crystal	space group	case	theory	remark	result	lab value
TaYBr2Cl6	P1, no. 1	ε_[001] = +1%, uniaxial	PET-MAD-S 1.6+D3(BJ) (machine-learned potential)	-	volume 29.3 Å³ per atom	-
cubic GaAs	-	(110) in-plane biaxial strain of -1.5%	PBE0	-	computed band gap 1.57 eV	unstrained GaAs (sphalerite, F-43m): band gap 1.43 eV (at Γ)
CdMgGa4O8	F-43m	-1% biaxial strain in the (001) plane	HSE06@PBE	-	computed smallest direct gap 3.901 eV	-
Ca2RbAsSe	I-4m2, no. 119	-	BLYP	-	mean electron mass 0.28 electron masses	-
CdGeO2Br2	Pmm2, no. 25	-	LDA	-	energy of formation -1.21 eV per atom	-
NbW4MoC6	P-6m2	-	PBEsol	-	volume 10.4 Å³ per atom	-
AgCdPO4	Cmcm, no. 63	(001) in-plane biaxial strain of -1.5%	HSE06@PBE	-	computed band gap 2.82 eV	-
Ga2Y	P6/mmm, no. 191	ε_[0001] = +3%, uniaxial	LDA	-	lowest optical phonon at the zone centre (negative if imaginary) -39.97 cm⁻¹	-
GaLiCl4	C2/m, no. 12	-	LDA	-	volume 19.5 Å³ per atom	-
ordered WS0.75Se1.25	P3m1, no. 156	(0001) in-plane biaxial strain of +2%	PET-MAD-S 1.6+D3(BJ) (machine-learned potential)	-	volume 20.3 Å³ per atom	-
CuCaO2	Cmcm, no. 63	-	PBEsol	-	computed band gap 0.00 eV	CuCaO2 (P4/mmm): band gap 1.5 eV
ordered Mo0.5W0.5SSe	P-6m2, no. 187	-	MACE-MPA-0 (machine-learned potential)	doubtful: it includes the strain energy of another functional's geometry	energy of formation -0.67 eV per atom	-
PdNiSi2	Pmn21	+1% biaxial strain in the (100) plane, other dimensions held	SCAN	-	computed band gap 0.00 eV	-
ordered ZnSe0.5Te0.25S0.25	Amm2, no. 38	-	PBEsol	-	energy relative to the I-42m order 22.13 meV/atom	-
wurtzite ZnTe	P6_3mc, no. 186	-	PBEsol	-	volume 27.8 Å³ per atom	volume 27.59 Å³/atom (diffraction)
MgZn2O3	Cmc21	+3% biaxial strain in the (001) plane, other dimensions held	PBEsol	-	computed smallest direct gap 1.378 eV	MgZn2O3 (alloy, P63mc): band gap 3.99 eV (film, optical transmission)
Sn3SSe5	-	two-dimensional structure, isotropic in-plane strain of +2%	PBEsol	-	hole mass (harmonic mean over directions) 0.394 m_e; energy relative to the unstrained cell 8.131 meV/atom; mean in-plane stress, positive in tension 1.496 N/m	-
Fe3Co3Pt2	Pmmm	+2.25% uniaxial strain along [100]	PBEsol	-	density of states within about 0.2 eV of the Fermi level 1.001 states/eV per atom; spin polarisation near the Fermi level -56.49 %; largest spin moment on one atom 2.780 μB; energy relative to the unstrained cell 2.915 meV/atom	-
CrYO3	R-3c, no. 167	(0001) in-plane biaxial strain of -1%	PET-OMat-S (machine-learned potential)	-	energy relative to the unstrained cell 2.089 meV/atom; mean in-plane stress, positive in tension -3.325 GPa	-
Sn5MgO6	P4mm	-	r2SCAN+D3(BJ)	-	mean electron mass 0.38 electron masses	-
Al2ScBN4	Pm, no. 6	-	PBEsol	-	hole mass (harmonic mean over directions) 2.381 m_e	-
gamma-Ge3N4	Fd-3m	-	MACE-MPA-0+D3(BJ) (machine-learned potential)	-	energy of formation -0.13 eV per atom	Ge3N4 (phase not stated): formation enthalpy -68.2 kJ/mol (298 K)
ordered Cd0.5Hg0.5Se	P3m1, no. 156	-	HSE06	-	computed smallest direct gap 0.584 eV	-
SnO2	P4_2/mnm, no. 136	with the lattice vectors of RuO2	HSE06	-	computed smallest direct gap 4.433 eV	unstrained SnO2 (P42/mnm): band gap 3.6 eV (bulk)
Mg4PbSe5	Imm2, no. 44	-	LDA	-	computed smallest direct gap 1.633 eV	-
TiO2(B)	-	-	PBE	-	energy of formation -3.05 eV per atom	TiO2 (phase not stated): formation enthalpy -218 kcal/mol, or -3.151 eV/atom (298 K)
Cr4CdCoO8	F-43m, no. 216	with the lattice vectors of CoZnCr4O8	PBEsol	-	largest spin moment on one atom 2.831 μB	-
VHf3CN3	Amm2, no. 38	-	PET-OMat-S (machine-learned potential)	-	volume 11.2 Å³ per atom	-
Zn3SeTe2	C222_1, no. 20	-	PBEsol	-	energy of formation -0.48 eV per atom	-
NbTa2Si3C6	P3m1, no. 156	-	PBE	-	energy of formation 0.02 eV per atom	-
Ga4NPAs2	I-4, no. 82	(001) in-plane biaxial strain of -1%	HSE06@PBE	-	computed band gap 1.30 eV	-
CoAuAs2S2	P21	-	PBE	-	volume 17.3 Å³ per atom	-